{"formula": "Ba2PCl", "sg": "R-3m, No. 166", "case": "(11-20) slab, 6.9 Å thick", "xc": "DFT (PBE)", "electron affinity χ [eV]": 1.61}
{"formula": "tetragonal SrTiO3", "sg": "I4/mcm", "case": "(100) surface, 11.1 Å film", "xc": "DFT (PBE)", "electron affinity χ [eV]": 3.69, "lab value": "SrTiO3 (Pm-3m): electron affinity 3.9 eV"}
{"formula": "SnGeBi4Se4Te4", "case": "2D sheet", "xc": "r2SCAN meta-GGA", "remark": "doubtful", "electron affinity χ [eV]": 4.62}
{"formula": "cubic potassium antimonide", "case": "(110) slab, 8.9 Å thick", "xc": "HSE06@PBE", "electron affinity χ [eV]": 2.49, "lab value": "K3Sb (cubic, Fm-3m): electron affinity 0.9 eV (p-type)"}
{"formula": "Ag2LiBr3", "sg": "Cmmm, No. 65", "case": "(010) slab, 8.4 Å thick", "xc": "DFT (PBEsol)", "electron affinity χ [eV]": 4.13}
{"formula": "AlGaScN3", "sg": "Imm2, No. 44", "case": "(010) slab, 8.8 Å thick", "xc": "HSE06 hybrid DFT", "electron affinity χ [eV]": 1.92}
{"formula": "cubic barium chloride", "sg": "Fm-3m, No. 225", "case": "(111) slab, 4.3 Å thick", "xc": "r2SCAN meta-GGA", "electron affinity χ [eV]": 1.46}
{"formula": "ordered Ge0.5Si0.5O2", "sg": "Cmmm, No. 65", "case": "(010) slab, 9.2 Å thick", "xc": "PBE+D3(BJ)", "electron affinity χ [eV]": 5.58}
{"formula": "Ge2Sb4Se3Te5", "sg": "Cm, No. 8", "case": "2D sheet, 1-layer", "xc": "HSE06@PBE", "remark": "doubtful", "electron affinity χ [eV]": 4.96}
{"formula": "AlBNAs", "sg": "R3m, No. 160", "case": "(11-20) slab, 9.8 Å thick", "xc": "HSE06@PBE", "electron affinity χ [eV]": 3.63}
{"formula": "PbFCl-type BaFCl", "case": "(100) slab, 4.3 Å thick", "xc": "DFT (PBE)", "electron affinity χ [eV]": 1.71}
{"formula": "Si3GeSn2", "sg": "Imm2, No. 44", "case": "(100) slab, 8.2 Å thick hydrogen-passivated film", "xc": "DFT (PBE)", "electron affinity χ [eV]": 3.60}
{"formula": "rhombohedral indium monoselenide", "case": "2D sheet, 3L", "xc": "r2SCAN+D3(BJ)", "electron affinity χ [eV]": 4.50, "lab value": "InSe (layered, R3m): electron affinity 4.45 eV (few layers)"}
{"formula": "ordered InP0.6Sb0.4", "sg": "R3m, No. 160", "case": "(11-20) slab, 8.7 Å thick", "xc": "PBE0", "electron affinity χ [eV]": 3.38}
{"formula": "ordered Sn0.5Ge0.5O2", "sg": "I4_1/a, No. 88", "case": "(001) slab, 5.4 Å thick", "xc": "r2SCAN meta-GGA", "electron affinity χ [eV]": 6.12}
{"formula": "ferric chloride (FeCl3)", "case": "2D sheet", "xc": "HSE03", "remark": "not the ground state", "electron affinity χ [eV]": 6.00}
{"formula": "SiGe", "sg": "C2/m", "case": "(100) surface, 11.9 Å film, hydrogen-capped", "xc": "PBE0@PBE", "electron affinity χ [eV]": 2.90}
{"formula": "BiSbS3", "sg": "C2/m, No. 12", "case": "2D sheet, 1-layer", "xc": "HSE06@PBE", "electron affinity χ [eV]": 4.63}
{"formula": "Sb4SSe3Te2", "sg": "Cm", "case": "sheet, 1 layer", "xc": "r2SCAN+rVV10", "remark": "doubtful", "electron affinity χ [eV]": 4.83}
{"formula": "HgCd2Te3", "sg": "I-4m2, No. 119", "case": "(100) slab, 7.1 Å thick", "xc": "r2SCAN+D4", "electron affinity χ [eV]": 3.98}
{"formula": "WSSe", "sg": "P-3m1, No. 164", "case": "2D sheet, 4L", "xc": "PBE+D3(BJ)", "electron affinity χ [eV]": 4.35}
{"formula": "Al2B3P5", "sg": "Cm, No. 8", "case": "(010) slab, 6.8 Å thick", "xc": "DFT-LDA", "electron affinity χ [eV]": 4.92}
{"formula": "TiGe2O6", "sg": "C2, No. 5", "case": "(001) slab, 11.6 Å thick", "xc": "RPBE", "electron affinity χ [eV]": 4.64}
{"formula": "zincblende indium antimonide", "case": "(110) slab, 18.8 Å thick", "xc": "DFT (PBE)", "electron affinity χ [eV]": 4.25, "lab value": "electron affinity 4.59 eV (single crystal, (110) face, photoelectric threshold minus gap)"}